Computed values

We ran DFT-r2SCAN on GaAl5N4P2 (#156) and found that its volume is 13.3 Å³/atom.
When Cs2ZnMgI2Br4 (#139) is calculated with DFT-r2SCAN, the theoretical smallest direct gap is 1.836 eV.
We ran BEEF-vdW on PbZn3TeSe3 (Pm) and found that its volume is 28.8 Å³/atom.
We ran DFT-PBEsol on TiGe (P-6m2) (on the lattice of SnGe) (remark: without LO-TO splitting) and found that its top optical phonon is 303 cm-1.
When Ba3Mg3SbAs2H3 (#146) is calculated with HSEsol, the volume is 22.6 Å³/atom.
We ran r2SCAN+SOC on SrAg3Ga2 (#191) and found that its volume is 20.8 Å³/atom.
When Zr3In3Al2 (#189) is calculated with DFT-PBEsol, the lowest optical phonon at the zone centre (negative if imaginary) is 77.28 cm⁻¹.
We ran PBEsol+D3 on LaFClI (R3m) (+1.5% biaxial strain in the (0001) plane, other dimensions held) and found that its energy relative to the unstrained cell is 5.190 meV/atom and its mean in-plane stress, positive in tension is 2.077 GPa.
We ran DFT-PBEsol on Au2SnSb (#166) (biaxially strained by -0.75% in the (11-20) plane) and found that its density of states within about 0.2 eV of the Fermi level is 0.460 states/eV per atom, its mean Fermi velocity is 10.30 10⁵ m/s, its energy relative to the unstrained cell is 0.847 meV/atom and its mean in-plane stress, positive in tension is -0.839 GPa.
We ran MS-PBEl on Ti6Ga2P (#189) and found that its volume is 16.0 Å³/atom.
We ran PBEsol+DMFT on Hf3TiBi2P2 (#156) and found that its largest lasting moment of a d shell in the paramagnet is 0.081 μB, its largest instantaneous moment of a d shell is 1.645 μB and its mass enhancement of the quasiparticles is 1.058.
We ran DFT-PBEsol on ZnTe (#216) and found that its volume is 27.9 Å³/atom. In experiments on ZnTe (F-43m), the volume is 28.08 Å³/atom (diffraction).
When KAuSe2 (#127) (biaxially strained by -3% in the (100) plane) is calculated with DFT-HSE06, the theoretical band gap is 1.78 eV.
We ran LAK on Ca2ScTaO6 (#123) and found that its volume is 13.1 Å³/atom.
When SnSi3 (#156) (ε_[0001] = -2%, uniaxial) is calculated with DFT-PBEsol, the energy relative to the unstrained cell is 4.717 meV/atom and the uniaxial stress, positive in tension is -3.216 GPa.
We ran HSE03 on Rb2MnI5Br (#107) and found that its net moment is 0.34 μB/atom.
When NaHS (#11) is calculated with DFT-PBEsol (remark: without LO-TO splitting), the top optical phonon is 2509 cm-1.
We ran GW (G₀W₀@r2SCAN) on GaB2P3 (#156) (4 GPa) and found that its theoretical band gap is 0.76 eV.
We ran MACE-MPA-0 (machine-learned potential) on Be2SnSiP4 (I-4) and found that its bulk modulus is 77 GPa.
When HfRu2P2 (#139) is calculated with TM, the density of states within about 0.2 eV of the Fermi level is 0.343 states/eV per atom.
When MgAuAgIn (#216) is calculated with MS-B86bl, the energy of formation is -0.35 eV/atom.
When V2GaC (#160) is calculated with PET-OMat-S (machine-learned potential), the energy of formation is -0.52 eV/atom.
We ran MS0 on Sr3SnSe4 (#221) and found that its hole mass (harmonic mean over directions) is 0.060 m_e.
We ran DFT-HSE06 on Mg3Pt2Au (P4/mmm) and found that its density of states within about 0.2 eV of the Fermi level is 0.211 states/eV per atom.